Within PBE+D4, chalcopyrite silver aluminum selenide in No. 122 (-4.5% biaxial strain in the (100) plane) is found to have a volume per atom of 23.5 Å3/atom. In the lab, unstrained AgAlSe2 (I-42d) shows a volume of 23.83 Å³/atom (diffraction). Within r²SCAN, the barium scandium zirconium oxide BaSc2ZrO6 in No. 123 (on the lattice of BaAl2ZrO6) (remark: doubtful) is found to have a mh* (harmonic average over directions) of 0.879 m0. MgGePBi in No. 160 was studied in PET-OMAD-S (machine-learned potential), where its volume per atom equals 25.3 Å3/atom. Within PET-OMat-S (machine-learned potential), D019 Fe3Sn in No. 194 (+1% biaxial strain in the (0001) plane, other dimensions held) is found to have an elastic strain energy of 2.295 meV/atom and a mean in-plane normal stress in the tension-positive convention of 2.470 GPa. the sodium silver copper oxide Na2AgCuO4 in No. 38 (+1% biaxial strain in the (100) plane) was studied in GGA-PBE, where its calculated lowest direct bandgap equals 0.723 eV. Within PBE+U, the cadmium cobalt chromium oxide CdCoCr4O8 in No. 216 is found to have a cell parameter a of 8.626 Å. Within PET-OMAD-S+D3(BJ) (machine-learned potential), the cadmium zinc sulfide Cd2ZnS3 in No. 44 is found to have a volume per atom of 22.1 Å3/atom. LiAlS2 (lithium aluminum disulfide) in No. 156 (+3% biaxial strain in the (0001) plane) was studied in GGA-PBEsol, where its calculated band gap Eg equals 1.29 eV. Li2RhInO4 in P-3m1 was studied in WC, where its CBM effective mass equals 0.60 m0. ScBAs2 in Cm (-3% biaxial strain in the (001) plane) was studied in GGA-PBE, where its volume per atom equals 16.9 Å3/atom. Within GGA-PBEsol, ordered Zr0.8Hf0.2O2 in No. 166 (+2% biaxial strain in the (0001) plane, other dimensions held) is found to have a CBM effective mass of 0.87 m0. Within GGA-PBEsol, cubic lanthanum aluminate (-4.5% uniaxial strain along [111], other dimensions held) is found to have a mean nearest-neighbor separation of 2.009 Å, a smallest first-neighbour distance of aluminum of 1.862 Å and a largest Al–ligand distance in the first coordination shell of 1.862 Å. Within GW (G0W0@PBE), ordered CdS0.5Se0.5 in No. 115 is found to have a calculated lowest direct bandgap of 1.559 eV. Within GGA-PBEsol, SnGe2SiO8 in No. 6 (-3% uniaxial strain along [010]) is found to have a mh* (harmonic average over directions) of 1.361 m0, an elastic strain energy of 11.52 meV/atom and a uniaxial stress (+ tensile, − compressive) of -12.73 GPa. Within MACE-MPA-0 (machine-learned potential), intermetallic YHfFe2Co2 in No. 44 is found to have a Hill-averaged shear modulus GH of 43.17 GPa and a Hill-averaged Young's modulus of 116.2 GPa. ordered W0.5Mo0.5N in No. 164 (+0.5% biaxial strain in the (0001) plane) was studied in GGA-PBEsol, where its calculated band gap Eg equals 0.00 eV. Within GGA-PBEsol, the sodium indium scandium fluoride Na2InScF6 in No. 225 is found to have a cell parameter a of 8.953 Å, a crystallographic density Dx of 2.959 g cm⁻³ and a mean nearest-neighbor separation of 2.283 Å. Within GGA-PBE, BiVO4 (bismuth vanadate) in No. 115 is found to have a volume per atom of 12.4 Å3/atom. In the lab, BiVO4 (Pbcn) shows a volume of 13.51 Å³/atom (diffraction). the magnesium manganese telluride MgMnTe2 in No. 31 was studied in HSEsol (remark: not the ground state), where its calculated band gap Eg equals 2.28 eV. HfTi3Si4 in Pmmm (at 7.5 GPa) was studied in r²SCAN, where its cell parameter a equals 3.651 Å, its unit-cell edge length b equals 3.803 Å, its c lattice constant equals 8.293 Å, its crystallographic density Dx equals 6.266 g cm⁻³, its mean nearest-neighbor separation equals 2.636 Å and its smallest first-neighbour distance of hafnium equals 2.636 Å. YSb (yttrium antimonide) in No. 225 (on the lattice of YAs) was studied in GGA-PBEsol, where its elastic stiffness coefficient c44 equals 18.35 GPa. Within r²SCAN, the lithium cobalt vanadium oxide LiCo2VO6 in No. 12 is found to have a maximum site-projected spin moment of 0.000 μ_B. defect chalcopyrite HgGa2Te4 in I-4 was studied in HSE06@PBE, where its calculated band gap Eg equals 1.38 eV. Within SevenNet-l3i5 (machine-learned potential), CdGeN2 (cadmium germanium nitride) in No. 187 (remark: doubtful: it includes the strain energy of another functional's geometry) is found to have an E_f of 0.99 eV/atom.